tetradymite-type Sb<sub>2</sub>Te<sub>2</sub>Se; r²SCAN+rVV10; computed bandgap: 0.19 eV; vs lab value: band gap = 0.34 eV (296 K, optical transmission)
Bi<sub>4</sub>MgO<sub>9</sub> (No. 13); DD-r²SCANH with spin-orbit coupling; computed bandgap: 2.80 eV
K3GaS3 (P21/c); r²SCAN; computed bandgap: 3.35 eV
NaLiTe (Pnma); HSE06+D3; computed bandgap: 3.46 eV
LuCuTe<sub>2</sub> (No. 156); r²SCANh; computed bandgap: 1.41 eV
SmInS<sub>3</sub> (No. 26); r²SCAN+rVV10 (remark: 4f levels left out); computed bandgap: 1.74 eV
Ni<sub>2</sub>Bi<sub>3</sub> (No. 194); r²SCAN; computed bandgap: 0.00 eV
LiTaO<sub>2</sub> (No. 194); QSGW; computed bandgap: 3.17 eV
Ba<sub>2</sub>La<sub>2</sub>O<sub>5</sub> (No. 55); r²SCAN; computed bandgap: 3.09 eV
Au2SiS3 (P21/c); HSE; computed bandgap: 2.66 eV
cesium magnesium iodide (No. 194); TASK; computed bandgap: 5.31 eV; vs lab value: band gap = 4.8 eV (CsNiCl3 type, approximate value)
magnesium metavanadate (No. 2); HSE; computed bandgap: 3.86 eV
Sb<sub>5</sub>O<sub>7</sub>I (No. 34); HSE; computed bandgap: 3.60 eV; vs lab value: Sb5O7I (2MC, P21/c): optical gap = 3.3 eV (single crystal, 298 K, optical absorption edge)
rhombohedral aluminium fluoride, start: r²SCAN; GW (G₀W₀@r²SCAN); computed bandgap: 13.74 eV; vs lab value: band gap = 11.0 eV (approximate value)
ZnPtO<sub>3</sub> (No. 148); HSE; computed bandgap: 3.34 eV
Ag<sub>2</sub>HgSnSe<sub>2</sub>S<sub>2</sub> (No. 5); HSE; computed bandgap: 0.85 eV
AgPtO<sub>2</sub> (No. 10); HSE; computed bandgap: 1.66 eV
inverse spinel zinc orthostannate (No. 74); HSE; computed bandgap: 2.82 eV
Li<sub>2</sub>BeI<sub>4</sub> (No. 121); r²SCAN+rVV10; computed bandgap: 4.75 eV
LaAc<sub>4</sub>Pt<sub>4</sub> (No. 12); r²SCAN; computed bandgap: 0.00 eV
Cu<sub>3</sub>TaSe<sub>2</sub>S<sub>2</sub> (No. 35); HSE; computed bandgap: 2.60 eV
PbBi<sub>2</sub>O<sub>6</sub> (No. 136); HSE; computed bandgap: 0.00 eV; vs lab value: PbBi2O6 (PbSb2O6 type, P-31m): optical gap = 1.92 eV (diffuse reflectance)
Sr2Ti3O8 (Cmmm); HSE; computed bandgap: 3.01 eV
TaNbO4 (C2/m); HSE; computed bandgap: 0.92 eV